La2O3 in Pbcn | r2SCAN meta-GGA | mean atomic volume: 17 Å^3/atom; vs measured: La2O3 (Ia-3): volume 18.62 Å³/atom (diffraction)
Ti3Sb (titanium antimonide) in Cmme | r2SCAN meta-GGA | calculated density: 6.14 g/cm³ | energy of cohesion: 4.54 eV/atom | density of states at the Fermi level: 0.633 per eV per atom
orthorhombic perovskite ScVO3 | HSE06 hybrid DFT | net spin moment: 0.0 μ_B/atom
Ta3CdP2S2 in P63/mmc | r2SCAN meta-GGA | mean atomic volume: 18 Å^3/atom
η-Mn3N2 in I4/mmm | r2SCAN meta-GGA | max. atomic moment: 3.39 μ_B | saturation magnetisation μ_0M_s: 0.00 T | spin polarization ratio at the Fermi energy (absolute value): 0.00 % | energy of the lowest non-ferromagnetic order relative to the ferromagnetic state: -263 meV per magnetic atom; vs measured: ordered moment 3.4 μB (for Mn, 11 K, neutron powder diffraction)
CuTa15Si6N24 in P-62m | r2SCAN, from the elastic constants | compressional wave speed in the polycrystal: 5.85 km s⁻¹ | polycrystalline transverse sound velocity: 3.06 km s⁻¹ | Debye temperature θD calculated from elastic constants: 417 K
B5O6Cl3 in R-3c | HSE06 hybrid DFT | mean atomic volume: 18 Å^3/atom
Ta3W12MoN24 in P63/mcm | r2SCAN meta-GGA | calculated energy gap: 0.0 eV
Sc12Hf11WN24 (scandium hafnium tungsten nitride) in P-6m2, (10-10) face | the study of adsorption in HSE06+D4 (starting from r2SCAN's structures) (remark: on one of two sides that nearly tie) | H* adsorption energy ΔE_ads (hybrid DFT, HSE06+D4): -1.17 eV
Nb2Ag2Hg7Pb5S4 in P-3m1 | r2SCAN meta-GGA | calculated density: 10.25 g/cm³ | signed distance to the hull of all other phases (positive above): 33 meV per atom | energy of cohesion: 2.77 eV/atom | density of states at the Fermi level: 0.37 per eV per atom
BaPb2TeSe2 in P-3m1 | r2SCAN+rVV10 | calculated density: 7.01 g/cm³ | signed distance to the hull of all other phases (positive above): 19 meV per atom | energy of cohesion: 3.89 eV/atom
Nb2O5 (niobium oxide) in C2 | HSE06 hybrid DFT | E_f: -2.8 eV/atom; vs measured: Nb2O5 (phase not stated): formation enthalpy -1939 kJ/mol (298 K)
La-Os compound La2Os in Pnma, (010) face | r2SCAN meta-GGA | vacuum work function: 2.6 eV
Ca10As2S7(130) in Cmc21 | r2SCAN meta-GGA | surface energy σ: 0.6 J/m²
Li3Ti3Ta5Co8Si8 in Amm2, (011) surface, no spin | r2SCAN meta-GGA (remark: may be polar) | surface energy σ: 2.5 J/m²
OsBeSi in Ama2 | r2SCAN meta-GGA | calculated density: 11.12 g/cm³ | signed distance to the hull of all other phases (positive above): 13 meV per atom | energy of cohesion: 6.03 eV/atom
CsAlAs2SeS4 in P1, (1-20) surface | r2SCAN meta-GGA (remark: may be polar) | surface energy σ: 0.4 J/m²
NdNi2Si2 (neodymium nickel silicide) in I4/mmm, (103) face, treated as non-magnetic | r2SCAN meta-GGA | surface energy σ: 1.4 J/m²
Tl6La4TiTa4O21 in P4/m | HSE06 hybrid DFT | calculated energy gap: 3.1 eV
CaBi2O4 (calcium bismuth oxide) in C2/c | r2SCAN meta-GGA | calculated density: 7.01 g/cm³ | signed distance to the hull of all other phases (positive above): -13 meV per atom | energy of cohesion: 4.45 eV/atom
Cs2AgCrTe4 (cesium silver chromium telluride) in Fddd | r2SCAN+rVV10 | net spin moment: 0.0 μ_B/atom
MgBe2(PO4)2 in P-3c1 | HSE06 hybrid DFT | calculated energy gap: 7.9 eV
KNaBiS2 (potassium sodium bismuth sulfide) in Pc | r2SCAN+rVV10 | B0: 21 GPa
Ba4Al6O13 (barium aluminum oxide) in I-43m | DFT (PBEsol) | B0: 84 GPa